Simulation summary

With r2SCAN meta-GGA, we obtain for Zn2OTe [I-42d] a net magnetization of 0.0 μB/atom.
Calculations on Rb2V3O8 [P4bm] with r2SCAN+rVV10 yield a B_0 of 44 GPa.
With r2SCAN meta-GGA, we obtain for the (111) surface plane of cubic Zr4Ir2N [Fd-3m] (remark: on the Zr3N side of (111), with the saddle 0.93 eV below the gas) a r2SCAN E_act for surface dissociation of H2O (gas-phase initial state) of 0.00 eV.
With r2SCANh, we obtain for orthorhombic RaSr7Cu16Si8Se32 [I222] a net magnetization of 0.0 μB/atom.
Calculations on orthorhombic VMo5 [Cmmm] with r2SCAN meta-GGA (remark: 47% if the elements aren't told apart) yield a percentage of total facet area from the dominant form in the equilibrium morphology of 28 %.
With r2SCAN meta-GGA, we obtain for Sc2Hf3N4 [C2/m] a ΔE_f of -1.8 eV per atom.
With the study of doping limits (r2SCAN+rVV10, against HSE06's band edges), we obtain for orthorhombic In5P3Te3 [Pmm2] a depth of the n-type pinning level below the bottom of the conduction band of -0.284 eV and an E_F − E_V at the p-type doping limit of -0.44 eV.
With HSE06 hybrid DFT, we obtain for antiperovskite Mg3SbN a calculated E_g of 1.4 eV. When Mg3SbN (Pm-3m) is measured, the smallest direct gap is 1.3 eV (film, 295 K, optical absorption onset).
With r2SCAN meta-GGA, we obtain for cubic Fe11Si5 [Pm-3m] a shear modulus μ of 106 GPa and an elastic modulus (E) of 276 GPa.
Calculations on orthorhombic CaTi2SnO6 [Amm2] with HSE06 hybrid DFT yield a calculated smallest direct band-gap energy E_g,dir of 2.99 eV, a density of 4.51 g/cm3 and a ΔE vs. competing phases of 44 meV per atom.
Calculations on the (0001) surface plane of hexagonal SrNi3Ge2 [P6_3/mmc] with r2SCAN meta-GGA (remark: on (0001), S nearest to Sr, H to Ni) yield a DFT-r2SCAN reaction barrier for H2S dissociation from the adsorbed molecular precursor of 0.01 eV and a r2SCAN saddle-point energy for H2S dissociation of -0.685 eV.
Calculations on calcite-type vanadium borate with HSE06 hybrid DFT yield a calculated smallest direct band-gap energy E_g,dir of 2.90 eV, a density of 4.08 g/cm3 and a ΔE vs. competing phases of -32 meV per atom.
With a search for surface states (r2SCAN+U+rVV10), we obtain for delafossite cuprous ferrite (face: (0 1 2)) a calculated total in-gap energy width of surface states of 0.10 eV, a calculated intrusion of filled surface bands into the bulk gap of 0.10 eV and a calculated extent of unoccupied surface states into the band gap of 0.00 eV.
With the study of adsorption in HSE06+D4 (starting from r2SCAN's structures), we obtain for the (11-20) surface of TiIr3Al2 [P-3m1] an energy change on hydrogen adsorption using the HSE06 hybrid functional with Grimme's D4 dispersion of -1.04 eV, an energy change on sulfur adsorption using the HSE06 hybrid functional with Grimme's D4 dispersion of -2.671 eV and an E_ads(H) − E_ads(S) (HSE06+D4) of 1.63 eV.
With evGW0, we obtain for tetragonal NbOBr2Cl [P-42_1m] a calculated E_g of 4.2 eV.
Calculations on boron dissolved at low concentration in monoclinic Nb5C2 [C2/c] with r2SCAN meta-GGA yield an enthalpy of solution of B substituting for C of -0.90 eV, a solution energy of B on the C site at saturation of 0.88 eV and a volume change per B atom substituting for C of 2.6 Å³.